At the HSE06+D3 level, SbSe2 in C2/m (-2% biaxial strain in the (001) plane) (remark: doubtful: the result may have an error that comes from the set-up or the analysis) shows a distance from selenium to the furthest atom in its first coordination sphere of 2.848 angstrom. At the vdW-DF-C09 level, HfTa2VC3 in R3m (remark: doubtful: it includes the strain energy of another functional's geometry) shows a heat of formation of -0.67 eV atom⁻¹. At the MACE-MPA-0 (machine-learned potential) level, YSc4N5 in R-3m shows a volume per atom of 12.2 Å³ per atom. At the r²SCAN level, Cs2TlCl5 in I4mm (+0.75% [110] uniaxial strain) shows a theoretical E_gap of 2.63 eV. According to HSE, Ba5Cd in C2/m (remark: without LO-TO splitting) has a top zone-centre optical mode of 88 1/cm. According to HSE, PbRuO3 in Pnma (at a pressure of 2 GPa) has a magnetization M of 0.40 μ_B/atom. According to PET-MAD-S 1.6+D3(BJ) (machine-learned potential), chalcopyrite CuAlS2 has a volume per atom of 18.1 Å³ per atom. Measurements on CuAlS2 (I-42d) find a volume of 18.57 Å³/atom (diffraction). At the PET-OMat-S (machine-learned potential) level, ordered Cd0.875Hg0.125Se0.875Te0.125 in P3m1 shows a volume per atom of 30.8 Å³ per atom. At the TPSS level, VCr7 in P4/mmm shows an average DOS within approximately ±0.2 eV of the Fermi level of 0.578 states/eV per atom. According to MACE-MPA-0 (machine-learned potential), Ta3Si5C8 in P3m1 (remark: without LO-TO splitting) has a top zone-centre optical mode of 741 1/cm. At the GGA-PBEsol level, Mo2WGe2 in P4/mbm (remark: without LO-TO splitting) shows a top zone-centre optical mode of 312 1/cm. According to rVV10, XeC2O4F2 in C2/m has a theoretical minimum direct energy gap of 3.160 eV. According to PBEsol+D3(BJ), tetragonal CHN in I4mm (remark: doubtful) has an orientationally averaged effective hole mass (harmonic average) of 3.169 m0. At the SevenNet-l3i5 (machine-learned potential) level, TiCo2Ni in I-4m2 shows a heat of formation of -0.33 eV atom⁻¹. At the WC level, Pt5GeP in P4/mmm (in the Pt5SnP lattice) shows an average DOS within approximately ±0.2 eV of the Fermi level of 0.458 states/eV per atom. According to HSEsol, Cs2UI6 in P-3m1 has a highest spin moment of any atom of 2.013 Bohr magnetons. At the vdW-DF2 level, Sc2FeAl4Ge2 in I4/mmm (remark: doubtful: it includes the strain energy of another functional's geometry) shows a heat of formation of -0.46 eV atom⁻¹. At the N12-SX level, Cs2FeBrF6 in I4/mmm (spins ferromagnetic) shows a highest spin moment of any atom of 4.234 Bohr magnetons. According to HSEsol, Sc3O in R-3c has an average DOS within approximately ±0.2 eV of the Fermi level of 0.752 states/eV per atom. According to GGA-PBEsol, FePt3Ni12 in P4/mmm (at a pressure of 4 GPa) has an average DOS within approximately ±0.4 eV of the Fermi level of 1.345 states/eV per atom, a spin polarization near the Fermi level of -46.92 % and a highest spin moment of any atom of 2.800 Bohr magnetons. At the rVV10 level, TaTe2 in Pa-3 shows a volume per atom of 27.9 Å³ per atom. Measurements on TaTe2 (C2/m) find a volume of 26.32 Å³/atom (diffraction). At the HSE level, Hg2Zn5S7 in I-4m2 shows a bulk elastic modulus of 70 GPa. At the rev-vdW-DF2 level, Cu2CdSiSe2Te2 in Fmm2 (-1.5% biaxial strain parallel to (100)) shows a theoretical minimum direct energy gap of 0.256 eV. According to MACE-MPA-0 (machine-learned potential), ordered Sn0.5Ge0.5Se2 in P-42c has a volume per atom of 30.6 Å³ per atom.